According to PET-OMat-S (machine-learned potential), ordered In₀.₂₅Ga₀.₇₅Sb [No. 156] (biaxially strained by -1.5% in the (0001) plane) has a V/N of 31.0 Å^3/atom.
At the DFT (PBEsol) level, cubic zirconia shows a V/N of 10.8 Å^3/atom. When it is measured, the volume is 10.99 Å³/atom (diffraction).